Computed values

* LiAuSe in Cmcm: PBEsol (remark: doubtful: it relaxed to a cell whose proportions differ from the given one's by over 8%) volume 24.5 Å³/atom
* Ti<sub>8</sub>VMo in P4/m, 1 + 1 superlattice: r2SCAN volume 16.7 Å³/atom
* SmScAs2 in R-3m: PBEsol volume 22.7 Å³/atom
* Sc2TaNbN4 in R3m, 1 + 1 superlattice: r2SCAN volume 10.9 Å³/atom
* Ti<sub>2</sub>RhAu<sub>3</sub> in P4mm: PET-OMat-S (machine-learned potential) volume 16.5 Å³/atom
* ordered SnPbS<sub>0.5</sub>Se<sub>0.5</sub>Te in R3m, 2 + 2 superlattice: PBEsol volume 29.0 Å³/atom
* LaRhBN in P4/nmm: rev-vdW-DF2 volume 14.0 Å³/atom
* ordered Ba<sub>0.5</sub>Sr<sub>0.5</sub>O in P-3m1, 2 + 2 superlattice: rigid-ion Morse (force field) volume 18.9 Å³/atom
* ordered Zr<sub>0.5</sub>Ti<sub>0.5</sub>TaV<sub>2</sub>Ge<sub>2</sub> in Pmm2, 1 + 1 superlattice: PET-OMat-S (machine-learned potential) volume 15.7 Å³/atom
* ordered TlAgSe<sub>0.5</sub>S<sub>0.5</sub> in P4mm, 1 + 1 superlattice: PET-OMat-S (machine-learned potential) volume 25.6 Å³/atom
* ordered AlSb<sub>0.5</sub>As<sub>0.5</sub> in Cmmm, 1 + 1 superlattice: PBEsol+D3(BJ) volume 26.5 Å³/atom
* ordered Cs<sub>0.5</sub>Rb<sub>0.5</sub>ZnP in P-3m1: PET-OMat-S (machine-learned potential) volume 28.1 Å³/atom
* ordered Ti<sub>0.5</sub>Zr<sub>0.5</sub>S<sub>0.5</sub>Se<sub>1.5</sub> in Pm: r2SCAN+D3(BJ) volume 23.1 Å³/atom
* Nb6TeS in Pm-3, 1 + 1 superlattice: PET-OMAD-S (machine-learned potential) volume 16.9 Å³/atom
* Sc2SeSF2 in Pmm2, 3 + 3 superlattice: HSE06 volume 14.4 Å³/atom
* Co2V2Se3S3 in P-1, 2 + 2 superlattice: r2SCAN volume 16.4 Å³/atom
* A15 triniobium germanide in Pm-3n: PET-OMat-S (machine-learned potential) volume 17.3 Å³/atom [lab value: volume = 17.25 Å³/atom (diffraction)]
* ordered PdAl<sub>0.5</sub>Ga<sub>0.5</sub> in P4/mmm, 2 + 2 superlattice: PET-OMat-S (machine-learned potential) volume 14.9 Å³/atom
* CaLaCu<sub>2</sub>Si<sub>2</sub>Ge<sub>2</sub> in Cm, 2 + 2 superlattice: HSE06 volume 19.0 Å³/atom
* Cu<sub>6</sub>TiIn in P2<sub>1</sub>/m, 2 + 2 superlattice: PET-OMAD-S (machine-learned potential) volume 13.0 Å³/atom
* aluminium diboride (AlB<sub>2</sub>) in P6/mmm: OFR2 volume 8.5 Å³/atom
* NaRhSe<sub>2</sub> in R-3m: BEEF-vdW volume 21.1 Å³/atom
* MoSi in Pnma: r2SCAN volume 15.0 Å³/atom
* Ni3C in R-3c: r2SCAN volume 9.6 Å³/atom